DFT results

compound & symmetry & functional & result & experiment \\
\hline
La$_2$Au$_2$Zn$_3$ & #12 & r²SCAN & CIE L* 82; a* 1; b* 9; C* 9 & - \\
K$_6$BrCl$_5$ & #12 & r2SCAN+rVV10 shifted to the HSE06 gap & long-wavelength refractive index 1.56; high-frequency dielectric constant 2.43; n at 589 nm 1.57; optical anisotropy Δn in the long-wavelength limit 0.000; Δn at 589 nm 0.000; ν$_d$ 48 & - \\
K$_3$AmF$_8$ & #139 & r²SCAN & distance between the nearest americium and fluorine atoms 2.18 Å; distance between the nearest potassium and fluorine atoms 2.68 Å & - \\
vanadium dioxide & #15 & r2SCAN+U & bulk modulus B$_0$ 102 GPa & VO2 (monoclinic M1, P21/c): bulk modulus = 194 GPa (single crystal, 300 K, single-crystal XRD equation of state) \\
K$_2$Cd$_2$Si$_2$O$_7$ & #162 & r²SCAN & average Bader volume of K 17.0 Å³; average Bader volume of Cd 13.7 Å³; average Bader volume of Si 2.9 Å³; average Bader volume of O 14.6 Å³ & - \\
Ta2NiP & P21/m & r²SCAN & distance between the nearest nickel and phosphorus atoms 2.18 Å; distance between the nearest tantalum and phosphorus atoms 2.57 Å & - \\
Mg$_2$AlSi$_2$ & #127 & r²SCAN & shear modulus 28.2 GPa; modulus of elasticity 75.2 GPa; Poisson ratio (ν) 0.33; D$_{calc}$ 2.45 g/cm³; bulk modulus B 72.7 GPa; A$_U$ 2.6 & - \\
Li$_2$TlI$_2$Br & #115 & r2SCAN+rVV10 & average electron effective mass 0.51 m0 & - \\
Cu2AsCl6 & C2/c & r²SCAN & mean combined spin moment of each Cu atom and the polarization it induces 0.50 Bohr magnetons & - \\
IrMnBr6 & P-31m, No. 162 & r2SCAN+U+rVV10 & formation energy from the elements -0.6 eV/atom & - \\
Sr(N$_3$)F & #11 & r²SCAN & effective electron mass at 19° to the a direction 0.83 m0; electron effective mass along b 2.0 m0; m$_e$* at 19° from the ab-plane normal 2.6 m0 & - \\
Ca$_2$Pt$_2$Ga & #15 & r²SCAN & shear modulus 37.4 GPa; modulus of elasticity 97.7 GPa; Poisson ratio (ν) 0.31; D$_{calc}$ 8.50 g/cm³; bulk modulus B 82.4 GPa; A$_U$ 0.37 & - \\
Na$_2$LiTlCl$_4$ & #63 & r2SCAN+rVV10 & distance between the nearest lithium and chlorine atoms 2.29 Å; distance between the nearest sodium and chlorine atoms 2.72 Å; distance between the nearest thallium and chlorine atoms 3.22 Å & - \\
Pa$_2$O$_2$Se & #164 & r²SCAN & CIE L* 68; a* 8; b* 5; C* 9 & - \\
Y2MgSn2 & P4/mbm & r²SCAN & density of states at the Fermi level 0.30 per eV per atom & - \\
TmBi2O4I & P4/mmm & r²SCAN & per-atom electron population of the occupied O(2p) states 5.0; occupied O 2p band center relative to the valence band maximum -2.87 eV; per-atom electron population of the occupied I(5p) states 5.5; occupied I 5p band center relative to the valence band maximum -1.58 eV & - \\
Mg$_4$AgZn$_3$ & #166 & r²SCAN & elastic modulus c$_{11}$ 116 GPa; elastic modulus c$_{12}$ 40.8 GPa; elastic modulus c$_{13}$ 24.7 GPa; elastic modulus c$_{33}$ 136 GPa; elastic modulus c$_{44}$ 24.5 GPa; elastic modulus c$_{14}$ -21.8 GPa & - \\
TlMnIBr$_2$ & #11 & HSE & magnitude of the largest Mn magnetic moment within atomic spheres 4.42 Bohr magnetons & - \\
MnBPO & #26 & r²SCAN & Mn-3d N(E$_F$) per eV per Mn atom 0.077; B-2p N(E$_F$) per eV per B atom 0.017; P-3p N(E$_F$) per eV per P atom 0.047; O-2p N(E$_F$) per eV per O atom 0.018 & - \\
Ca$_2$AgGa$_3$ & #8 & r²SCAN & formation energy from the elements -0.5 eV/atom & - \\
LiV2Se4 & C2/m & r²SCAN & per-atom electron population of the occupied V(3d) states 3.7; occupied V 3d band center relative to the Fermi level -2.07 eV; per-atom electron population of the occupied Se(4p) states 4.6; occupied Se 4p band center relative to the Fermi level -3.08 eV & - \\
monoclinic cesium lithium sulfate & - & r2SCAN shifted to the HSE06 gap & long-wavelength refractive index 1.55; high-frequency dielectric constant 2.42; n at 589 nm 1.56; optical anisotropy Δn in the long-wavelength limit 0.007; Δn at 589 nm 0.007; ν$_d$ 79 & - \\
GaAl$_2$As$_3$ & #9 & r²SCAN & elastic modulus c$_{44}$ 40.7 GPa; elastic modulus c$_{55}$ 40.5 GPa; elastic modulus c$_{66}$ 49.7 GPa; elastic modulus c$_{15}$ 12.9 GPa; elastic modulus c$_{25}$ -12.8 GPa; elastic modulus c$_{35}$ 0.0 GPa & - \\
tantalum triselenide & #11 & r2SCAN+rVV10 & shear modulus 28.6 GPa; modulus of elasticity 71.1 GPa; Poisson ratio (ν) 0.24; D$_{calc}$ 8.00 g/cm³; bulk modulus B 41.4 GPa; A$_U$ 2.3 & - \\
Sr3InAs3 & Cmce & r2SCAN+rVV10 & average QTAIM charge of Sr 1.44 e; average QTAIM charge of In 0.54 e; average QTAIM charge of As -1.62 e & - \\
CaEu$_2$V$_2$O$_8$ & #166 & r²SCAN & m$_e$* in the ab plane 2.5 m0; electron effective mass along the c axis 2.0 m0 & - \\
LaPd$_3$Ga & #74 & r²SCAN & unscreened Drude plasma frequency ħω_p 3.65 eV; unscreened plasma energy (minimum over polarisation directions) 2.95 eV; lowest plasmon energy 10.19 eV; plasmonic figure of merit −ε′/ε″ at 633 nm 0.07; solar absorptivity of the opaque material 41 %; light transmittance τ$_v$ of a 10 nm layer 26 % & - \\
CaCoF4 & I4/mcm & r2SCAN+U & n-type DOS effective mass 2.5 m0; effective density of states for electrons at T = 300 K 9.7e+19 cm^-3; energy difference from the first conduction band to the next with the same spin 0.17 eV; hole effective mass m$_h$* 27 m0; density of states effective mass of holes 18 m0; N$_v$ at 300 K 2e+21 cm^-3 & - \\
amblygonite (LiAl(PO$_4$)F) & - & r2SCAN+SOC & spin splitting of the valence band 0.00 meV; linear spin-splitting coefficient for holes 0.00 eV Å; conduction-electron spin splitting 0.00 meV; conduction-band spin-splitting coefficient α 0.00 eV Å & - \\
BaZnCrF7 & P21/c & r2SCAN+U shifted to the HSE06 gap & long-wavelength refractive index 1.55; high-frequency dielectric constant 2.41; n at 589 nm 1.56; optical anisotropy Δn in the long-wavelength limit 0.012; Δn at 589 nm 0.013; ν$_d$ 78 & - \\
Mn$_2$CrTi$_3$(PO$_4$)$_6$ & #146 & r2SCAN+U & distance between the nearest phosphorus and oxygen atoms 1.50 Å; distance between the nearest titanium and oxygen atoms 1.86 Å; distance between the nearest chromium and oxygen atoms 1.94 Å; distance between the nearest manganese and oxygen atoms 2.22 Å & - \\
ordered K$_{0.5}$Na$_{0.5}$BiTi$_2$O$_6$ & #38 & r²SCAN & m$_h$* along b 1.1 m0; m*$_h$,a 1.1 m0 & - \\